{"formula": "WMoSeSTe2", "sg": "P3m1", "case": "(2+2) SL", "xc": "MACE-MPA-0+D3(BJ) (machine-learned potential)", "volume [Å³ per atom]": 21.6}
{"formula": "Sn4TeSeS6", "sg": "C2", "case": "2 + 2 superlattice", "xc": "PET-OMat-S+D3(BJ) (machine-learned potential)", "remark": "doubtful: it relaxed to a cell whose proportions differ from the given one's by over 8%", "volume [Å³ per atom]": 28.3}
{"formula": "Al2Ga2SbAs3", "sg": "P3m1", "case": "(4+4) SL", "xc": "PBEsol", "volume [Å³ per atom]": 24.3}
{"formula": "CsKNa2Au4", "sg": "Pmmm", "case": "1 + 1 superlattice", "xc": "PBEsol", "volume [Å³ per atom]": 25.8}
{"formula": "Li2CuSb", "sg": "F-43m", "xc": "MACE-MPA-0 (machine-learned potential)", "volume [Å³ per atom]": 15.7}
{"formula": "Sc2AlGaO6", "sg": "R3", "xc": "PBE", "volume [Å³ per atom]": 10.6}
{"formula": "Sb", "sg": "P6/mmm", "xc": "PBEsol", "volume [Å³ per atom]": 27.9, "experimental value": "Sb (R-3m): volume 30.21 Å³/atom (299 K, diffraction)"}
{"formula": "PdPtAu2", "sg": "P-6m2", "case": "(3+3) SL", "xc": "PBEsol", "volume [Å³ per atom]": 15.9}
{"formula": "ordered GaSb0.75As0.25", "sg": "Cm", "xc": "PBE", "volume [Å³ per atom]": 28.4}
{"formula": "AlGaP2", "sg": "P-4m2", "case": "1 + 1 superlattice", "xc": "PBEsol+D3(BJ)", "volume [Å³ per atom]": 20.1}
{"formula": "Na4SiGeO6", "sg": "Cm", "case": "(1+1) SL", "xc": "PBE+D3", "volume [Å³ per atom]": 13.5}
{"formula": "ordered Cd0.5Hg0.5Se", "sg": "P3m1", "case": "(2+2) SL", "xc": "LDA", "volume [Å³ per atom]": 27.8}
{"formula": "W2CrMoN4", "sg": "P-6m2", "case": "2 + 2 superlattice", "xc": "PBE", "volume [Å³ per atom]": 9.8}
{"formula": "BaPbHf2O6", "sg": "P4/mmm", "xc": "SevenNet-0 (machine-learned potential)", "volume [Å³ per atom]": 14.6}
{"formula": "Al2InGaP2As2", "sg": "P3m1", "case": "3 + 3 superlattice", "xc": "PBE", "volume [Å³ per atom]": 23.6}
{"formula": "rock-salt ZrN", "xc": "PBEsol", "volume [Å³ per atom]": 11.8, "experimental value": "volume 11.99 Å³/atom (diffraction)"}